Calculations on tetragonal Rb$_2$TiBr$_4$F$_2$ in I4/mmm with HSE06 yield a calculated direct gap E$_g$^dir of 2.75 eV.
Calculations on SiP2 in Pmc21 with a learned potential, quasi-harmonic to first order, on a structure that the potential relaxed and DFT didn't yield a thermal expansion coefficient along the c axis at 300 K from a machine-learned potential of 4.7 ×10⁻⁶ K⁻¹.
With HSE06, we obtain for tetragonal ordered Cs$_{0.5}$Li$_{0.5}$I in P4/nmm a calculated direct gap E$_g$^dir of 4.88 eV, a density ρ of 3.84 g/cm^3 and an energy relative to competing phases of 13 meV atom⁻¹.
Calculations on Sr2CrOsO6 in P4/nnc with r²SCAN+U yield a total magnetic moment per atom of 0.00 μB per atom. Experiment gives Sr2CrOsO6 (R-3) a saturation moment per atom of 0.022 μB (polycrystal, 4.5 K, vibrating-sample magnetometry up to 35 T).
With r2SCAN, we obtain for monoclinic CoBO$_3$ in C2/c a shear modulus of elasticity of 194 GPa and an E of 474 GPa.
With r2SCAN, we obtain for tetragonal YbSbO$_4$ in I4$_1$/amd a max. atomic moment of 0.96 μB and a magnetization of 0.14 T.
Calculations on rhombohedral TcBr$_3$ in R$\bar{3}$ with r²SCAN+rVV10 yield a formation enthalpy of -0.50 eV atom⁻¹.
With PBE, we obtain for K2NiF4-type Rb$_2$ZnF$_4$ a formation enthalpy of -2.58 eV atom⁻¹.
Calculations on rhombohedral MnSn$_2$Te$_2$I$_2$ in R$\bar{3}$m with r²SCAN+rVV10 yield a formation enthalpy of -0.43 eV atom⁻¹.
With DD-RSH-CAM with spin-orbit coupling, we obtain for hexagonal KBiCl$_2$F$_6$ in P6$_3$/mmc a calculated VBM–CBM gap of 5.90 eV.
Calculations on K3BeF5 in Fm-3m with HSE06 yield a calculated VBM–CBM gap of 7.69 eV.
Calculations on α-LiAlH$_4$ in P2$_1$/c with r2SCAN yield a formation enthalpy of -0.20 eV atom⁻¹. In experiments on LiAlH4 (P21/c), the formation enthalpy is -0.205 eV per atom.
With r²SCAN+rVV10, we obtain for rhombohedral Tl$_3$OI in R$\bar{3}$m a total magnetic moment per atom of 0.00 μB per atom.
Calculations on β-Ca$_3$Al$_2$N$_4$ with r2SCAN yield a density ρ of 3.21 g/cm^3, an energy relative to competing phases of -10 meV atom⁻¹ and an energy of cohesion of 4.96 eV atom⁻¹. Measurements on Ca3Al2N4 (monoclinic, second polymorph) find a density of 3.166 g/cm³ (single crystal, calculated from X-ray cell).
With PBE, we obtain for orthorhombic K$_3$BP$_2$ in Immm a density ρ of 1.73 g/cm^3 and an energy of cohesion of 3.04 eV atom⁻¹. Measurements on K3BP2 (monoclinic) find a density of 1.802 g/cm³ (single crystal, X-ray density).
With r²SCAN+rVV10, we obtain for monoclinic ordered ZrBr$_{1.5}$Cl$_{0.5}$ in Pm a density ρ of 5.26 g/cm^3, an energy relative to competing phases of 5 meV atom⁻¹ and an energy of cohesion of 4.59 eV atom⁻¹.
Calculations on triclinic K$_2$MnP$_2$O$_7$ in P1 with r²SCAN+U yield a max. atomic moment of 4.15 μB, a magnetization of 0.00 T and an energy by which FM order is favored over the best competing order of -2 meV per magnetic atom.
With PBE, we obtain for hexagonal LiIO$_3$ in P6$_3$ a V/N of 14.1 Å³/atom. In experiments on it, the volume is 13.44 Å³/atom (diffraction).
Calculations on TiNbS4 in P2/m with the RPA on formation and cohesion (on PBEsol's orbitals) (remark: from hcp Ti) yield a ΔE$_f$^RPA of -1.24 eV atom⁻¹.
With r²SCAN+rVV10, we obtain for cubic Tl$_3$(SO$_4$)F in Fm$\bar{3}$m a V/N of 18.6 Å³/atom.
Calculations on NaVF4 in I41md with r²SCAN+rVV10 yield a V/N of 12.4 Å³/atom.
Calculations on trigonal FeGe$_{10}$ in P$\bar{3}$m1 with r2SCAN yield a total magnetic moment per atom of 0.00 μB per atom.
Calculations on PdSnBr6 in R3 with rev-vdW-DF2 yield a total magnetic moment per atom of 0.00 μB per atom.
Calculations on rhombohedral CaGeO$_3$ in R$\bar{3}$c with r2SCAN yield a formation enthalpy of -2.46 eV atom⁻¹. Measurements on CaGeO3 (P-1) find a formation enthalpy of -1280 kJ/mol (298 K, thermochemical tables).